DFT results

SrSn4SeS4 (Imm2) was studied in DFT (PBEsol), where its volume equals 25.0 Å³/atom.

Within r2SCAN meta-GGA, BaMgZnGa2 (I-4m2) (uniaxially strained by +1% along [110]) is found to have a volume of 23.8 Å³/atom.

Within DFT (PBEsol), NbTiCN (P-6m2) is found to have a volume of 10.6 Å³/atom.

Within optB88-vdW, TiNbGe (P-62m) is found to have a volume of 16.7 Å³/atom.

MgPd5 (Cmmm) (ε_biax = -1.2% in the (001) plane) was studied in AM05, where its volume equals 14.5 Å³/atom.

Within r2SCAN meta-GGA, HfZr2Rh (P4/mmm) is found to have a volume of 20.0 Å³/atom.

LiLaCoAl2 (P4/mmm) was studied in DFT-LDA, where its volume equals 18.4 Å³/atom.

In the lab, Te (P3121) shows a volume of 33.94 Å³/atom (diffraction). Within DFT-LDA, Te (C2) is found to have a volume of 31.0 Å³/atom.

Within r2SCANh, Rb2Ra2SO2 (C2/m) is found to have a volume of 32.3 Å³/atom.

Within rVV10, Ca2Rh3In (R-3m) is found to have a volume of 19.9 Å³/atom.

Within HSE06+D3(BJ), ScSbSe3 (P21/m) (+1% uniaxial strain along [100]) is found to have a volume of 24.9 Å³/atom.

Within r2SCAN meta-GGA, CuHg2GaTe3S (Cm) (ε_biax = +1.2% in the (001) plane) is found to have a volume of 29.0 Å³/atom.

Within HSE12s, MgScInSi (Pmmm) is found to have a volume of 19.6 Å³/atom.

Ca3Tl3Se2SCl3 (Cm) was studied in SCAN+rVV10, where its volume equals 28.8 Å³/atom.

In the lab, Ca (Fm-3m) shows a volume of 43.63 Å³/atom (299 K, diffraction). hcp Ca was studied in DFT (PBEsol), where its volume equals 40.8 Å³/atom.

Sc2NiPtSb2 (P-4m2) was studied in PET-OMAD-S (machine-learned potential), where its volume equals 19.7 Å³/atom.

Pd4Cu (Fmmm) was studied in BEEF-vdW, where its volume equals 15.1 Å³/atom.

ordered Sn0.5Ge0.5 (P3m1) was studied in vdW-DF3-opt1, where its volume equals 29.0 Å³/atom.

Ta2Pb (I4/mmm) (ε_biax = -2.4% in the (110) plane) was studied in MACE-MPA-0 (machine-learned potential), where its volume equals 19.0 Å³/atom.

Within r2SCAN+D3(BJ)-ATM, K2LiInCl6 (P-3m1) is found to have a volume of 25.7 Å³/atom.

Within PET-OMAD-S (machine-learned potential), LiMgP (R-3m) is found to have a volume of 17.9 Å³/atom.

Within CHGNet 0.3.0 (machine-learned potential), LiTlCl2 (Cmcm) (ε_biax = -1.5% in the (010) plane) is found to have a volume of 26.6 Å³/atom.

AuAsTe4 (C2/m) (at 4.5 GPa) was studied in PET-OMat-S (machine-learned potential), where its volume equals 25.6 Å³/atom.

Within BEEF-vdW, La2Pd2ZnHgGa4 (C222) is found to have a volume of 21.1 Å³/atom.

YSc4InN6 (Pmmm) was studied in PET-OMAD-S+D3(BJ) (machine-learned potential), where its volume equals 11.6 Å³/atom.

VCo2Al (Fm-3m) was studied in DFT (PBEsol), where its volume equals 11.5 Å³/atom.

Within PET-OMAD-S (machine-learned potential), LaMo2Ge2C (P4/mmm) is found to have a volume of 16.6 Å³/atom.

Within DFT (PBEsol), ordered Hf0.5Zr1.5Au (P4mm) is found to have a volume of 20.3 Å³/atom.

Hf2NbV5S12 (P1) (+3.6% biaxial strain in the (001) plane) was studied in MACE-MPA-0 (machine-learned potential), where its volume equals 20.7 Å³/atom.

Al3BSb4 (Pmm2) was studied in DFT (PBEsol), where its volume equals 26.2 Å³/atom.

Within DFT (PBEsol), CoAlGe (P4/nmm) is found to have a volume of 13.9 Å³/atom.

When unstrained PbO (P4/nmm) is measured, the volume is 19.64 Å³/atom (2 K, diffraction). Within r2SCAN meta-GGA, PbO (Imm2) (ε_biax = -0.8% in the (001) plane) is found to have a volume of 19.9 Å³/atom.